Compound, Space group, observed, Functional, Remark, Result
LuScCo4B4 (lutetium scandium cobalt boride), "P4/mmm, tetragonal", -, DFT-r2SCAN, -, magnetic moment per atom 0.00 μB/atom
Mg8O7(OH)2, "C2/m, monoclinic", -, r²SCAN+rVV10, -, density ρ 3.37 g/cm³; energy above the convex hull of competing phases 43 meV per atom; cohesive energy (E_coh) 5.05 eV/atom
Th-Nb-In-Sn compound Th3NbIn2Sn3, "P63/mcm, hexagonal", -, DFT-r2SCAN, -, volume per atom 26.6 Å³/atom
LiLuO2 (lithium lutetium oxide), "Pca21, orthorhombic", -, DFT-r2SCAN, -, magnetic moment per atom 0.00 μB/atom
Os2TlP2, I4/mmm, -, r²SCAN+rVV10, -, magnetic moment per atom 0.00 μB/atom
Sc-Pb compound Sc2Pb, "Pnma, orthorhombic", -, DFT-r2SCAN, -, volume per atom 23.8 Å³/atom
TlH5P2O8, C2/c, -, DFT-HSE06, -, theoretical direct band gap 6.76 eV; theoretical Eg (with SOC) 6.39 eV
ordered Cd0.5Zn0.5Te, "P-4m2, tetragonal", -, DFT-r2SCAN, -, volume per atom 31.8 Å³/atom
Th-Al compound ThAl2, "P6/mmm, hexagonal", volume 23.13 Å³/atom (diffraction), DFT-r2SCAN, -, volume per atom 23.4 Å³/atom
BaPdF6 (barium palladium fluoride), "R-3m, rhombohedral", -, DFT-r2SCAN, -, heat of formation -2.61 eV/atom
Mn5As3, P63/mcm, -, DFT-r2SCAN, -, volume per atom 16.4 Å³/atom
NaAg3Fe2O6 (sodium silver iron oxide), "C2/m, monoclinic", -, r²SCAN+U, -, heat of formation -1.03 eV/atom
MnCoP, P-62m, -, DFT-r2SCAN, -, density ρ 7.09 g/cm³; energy above the convex hull of competing phases 34 meV per atom; cohesive energy (E_coh) 4.39 eV/atom; total density of states (TDOS) at EF 0.36 per eV per atom
Ta3W2Ge3B, "P63/mcm, hexagonal", -, DFT-PBE, -, heat of formation -0.24 eV/atom
ZrV2H6 (zirconium vanadium hydride), "I41md, tetragonal", -, DFT-r2SCAN, -, density ρ 5.30 g/cm³; energy above the convex hull of competing phases 61 meV per atom; cohesive energy (E_coh) 3.57 eV/atom; total density of states (TDOS) at EF 0.26 per eV per atom
C11b Hf2Cu, -, -, DFT-PBE, -, density ρ 12.33 g/cm³; energy above the convex hull of competing phases -53 meV per atom; cohesive energy (E_coh) 5.61 eV/atom; total density of states (TDOS) at EF 0.49 per eV per atom
ZrP2S6, "P42/m, tetragonal", -, diffusion Monte Carlo on cohesion (with LDA's fixed nodes), -, atomisation energy per atom calculated with diffusion QMC 4.17 eV/atom
O3-KCrS2, -, volume 19.99 Å³/atom (diffraction), DFT-PBE, -, volume per atom 20.6 Å³/atom
GdRu4Si3B, "P4/nmm, tetragonal", -, DFT-PBE, -, magnetic moment per atom 0.78 μB/atom
CeRe2Si, Cmcm, -, DFT-PBE, -, heat of formation -0.15 eV/atom
Sr3PtI4 (strontium platinum iodide), "P63/m, hexagonal", -, r²SCAN+rVV10, -, heat of formation -1.60 eV/atom
rhombohedral pyrochlore La3Co2Sb3O14, -, -, r²SCAN+U, the magnetic order is undecided, highest magnetic moment on any atom 2.65 Bohr magnetons; μ0M 0.00 T; energy by which FM order is favored over the best competing order 0.0 meV per magnetic atom
Ir2VAl, Fm-3m, -, DFT-PBE, -, magnetic moment per atom 0.49 μB/atom
KNbSe2, P63/mmc, -, DFT-HSE06, -, theoretical energy band gap 1.20 eV
Sr2HfS4 (strontium hafnium sulfide), "I4/mmm, tetragonal", -, r²SCAN+rVV10, -, modulus of rigidity 34 GPa; E-modulus 88 GPa
NiGaO(PO4), C2/m, -, DFT-r2SCAN, -, volume per atom 11.7 Å³/atom
Ba2EuI6 (barium europium iodide), "R-3, rhombohedral", -, DFT-PBE, -, theoretical energy band gap 1.20 eV
AgHgF3 (silver mercury fluoride), "R3c, rhombohedral", -, DFT-HSE06, -, theoretical direct band gap 1.65 eV
Ag2ReI6 (silver rhenium iodide), "P-62m, hexagonal", -, r²SCAN+rVV10, -, heat of formation -0.10 eV/atom
Cs4AsI, "I41/amd, tetragonal", -, r²SCAN+rVV10, -, theoretical energy band gap 0.27 eV
LiCuAl2Se4 (lithium copper aluminum selenide), "Pc, monoclinic", -, r²SCAN+rVV10, -, heat of formation -0.98 eV/atom
K-Au-Tl compound K3Au5Tl, "Imma, orthorhombic", -, DFT-r2SCAN, -, heat of formation -0.34 eV/atom